Computed values

tetragonal AuIn₄ (space group I4/mmm), at the lattice parameters of CuIn₄; r²SCAN; computed bandgap 0.00 eV
KBaHfBiO6 (space group F-43m), at 12 GPa; PBE; volume 13.9 Å³ per atom
SiC (space group P3m1); PBEsol; GH 186.1 GPa; VRH Young's modulus 436.1 GPa; energy difference ΔE with respect to the P63mc phase 1.01 meV atom⁻¹; VRH Poisson's ratio 0.172; Vickers hardness (empirical model) 28.09 GPa; vs experiment: SiC (alpha, P63mc): Knoop hardness = 2480 kgf/mm² (abrasive grade, about 98% SiC); SiC (phase not stated): shear modulus = 190 GPa (ceramic), Young's modulus = 400 GPa (whisker), Poisson's ratio = 0.14 (ceramic grade SiC-3)
orthorhombic PbGe₂SiO₈ (space group Cmmm); MACE-MPA-0+D3(BJ) (machine-learned potential) (remark: without LO-TO splitting); highest-frequency Γ mode without LO–TO splitting 766 cm⁻¹
rhombohedral Hf₂Nb₃N₅ (space group R3̄m), at 20 gigapascals; r²SCAN; change in cell volume -5.709 %
In (space group I-43d); PBEsol; DOS within ~0.2 eV of EF 0.496 states/eV per atom
SbVSe4 (space group P-6m2), +3% biaxial strain in the (11-20) plane; LDA; DOS within ~0.2 eV of EF 0.426 states/eV per atom; spin polarization ratio near the Fermi energy -22.32 %; maximum atom-resolved spin moment 1.197 μB
fluorite-type NiSi₂, -0.8% [001] uniaxial strain; LDA; density ρ 4.955 g/cc; avg. NN distance rNN 2.321 Å; minimum first-shell coordination distance d_min of Ni 2.321 Å; first-shell Ni bond distance (max.) 2.321 Å; mean transverse strain ε_trans 0.334 %; vs experiment: unstrained NiSi2 (cubic, Fm-3m): density = 4.83 g/cm³ (298 K)
α-quartz SiO₂ (space group P3₂21), at 4 gigapascals; PBEsol; volume 11.6 Å³ per atom; vs experiment: SiO2 (P3221) at ambient pressure: volume = 12.58 Å³/atom (298 K, diffraction)
tetragonal InAlP₂ (space group P4̄m2), -1% [110] uniaxial strain; PBE; volume 23.3 Å³ per atom
orthorhombic TiSi₂O₆ (space group C222), -2% [100] uniaxial strain; PBEsol; lattice parameter a 5.051 Å; lattice parameter b 9.458 Å; lattice parameter c 5.883 Å; density ρ 2.364 g/cc; avg. NN distance rNN 1.640 Å; minimum first-shell coordination distance d_min of Si 1.614 Å
monoclinic Ga₃Al₃As₅Sb (space group Cm), +2% biaxial strain in (001), no Poisson relaxation; GFN1-xTB (tight binding); total energy per atom referenced to zero strain 8.018 meV atom⁻¹; half-trace of the in-plane stress tensor (compression negative) 2.583 GPa
monoclinic AsAl₂BN₄ (space group Pm), +1.5% (001) biaxial strain; WC; computed Eg^dir 2.367 eV
Ge9Si (space group I-4m2); PBEsol (remark: without LO-TO splitting); highest-frequency Γ mode without LO–TO splitting 388 cm⁻¹
BAlAsSb (space group Pmm2); PBEsol; bulk modulus B 81 GPa
hexagonal PdRuGe (space group P6₃/mmc); MACE-MPA-0 (machine-learned potential); stiffness matrix element C11 271.7 GPa; stiffness matrix element C12 283.1 GPa; stiffness matrix element C13 177.2 GPa; stiffness matrix element C33 367.3 GPa; stiffness matrix element C44 51.01 GPa
FeSi-type RuSi (space group P2₁3); LDA; computed Eg^dir 0.311 eV; vs experiment: band gap = 0.31 eV (activated resistivity)
trigonal InGaBAs₃ (space group P3m1); PET-OMAD-S (machine-learned potential); E_f 0.08 eV per atom
HfTiO4 (space group I-4m2), at 10 GPa; r²SCAN; computed bandgap 2.69 eV; vs experiment: HfTiO4 (orthorhombic, Pbcn): optical gap = 3.42 eV (film, annealed, indirect allowed transition, XPS Hf:Ti 0.38:0.62, optical absorption)
trigonal BaSr₂Ti₃O₉ (space group P3̄m1); r²SCAN; lattice parameter a 5.577 Å; lattice parameter c 6.824 Å; density ρ 5.421 g/cc; avg. NN distance rNN 2.129 Å; minimum first-shell coordination distance d_min of O 1.968 Å; first-shell O bond distance (max.) 1.976 Å
anatase (TiO₂), +3% (100) biaxial strain; LDA+U; computed bandgap 2.69 eV; vs experiment: unstrained TiO2 (anatase, I41/amd): band gap = 3.2 eV (bulk value)
orthorhombic TiPdSi₂ (space group Pmn2₁), +2% [100] uniaxial strain; PBE; volume 14.6 Å³ per atom
trigonal CdHgZnS₃ (space group P3m1), +1% (0001) biaxial strain; PET-MAD-S 1.6 (machine-learned potential); lowest zone-centre optic mode frequency (negative when imaginary) 28.31 cm⁻¹
rhombohedral Ta₂SiS₂ (space group R3̄m), -1% (0001) biaxial strain; PBE; DOS within ~0.2 eV of EF 0.368 states/eV per atom
orthorhombic Ba₃ZrTi₂O₉ (space group Pmm2), +3.6% (001) biaxial strain; r²SCAN; computed Eg^dir 2.734 eV
orthorhombic Bi2Se3 (space group Pnma); PET-OMat-S (machine-learned potential); volume 30.3 Å³ per atom; vs experiment: volume = 28.11 Å³/atom (diffraction)
orthorhombic BiSbS₃ (space group Pnma); PBEsol; density ρ 5.937 g/cc; avg. NN distance rNN 2.596 Å; lattice parameter a 11.13 Å; lattice parameter b 3.906 Å; lattice parameter c 10.99 Å; average first-shell bond length around the S site 2.686 Å
hexagonal TiZn₂ (space group P6₃/mmc), -1.5% [112̄0] uniaxial strain; revPBE; computed bandgap 0.00 eV
tetragonal Rh₂Au₂CSe (space group P4mm); SCAN (remark: doubtful); DOS within ~0.2 eV of EF 0.333 states/eV per atom
triclinic Na₆AsPS₄Se₄ (space group P1), -0.5% (001) biaxial strain; PBEsol; average electron effective mass 0.49 m₀
ScIn2GaO6 (space group R3); r2SCANh; computed Eg^dir 4.262 eV
orthorhombic SiZr₂GeO₈ (space group Pmm2); PBE+D3(BJ); average electron effective mass 0.35 m₀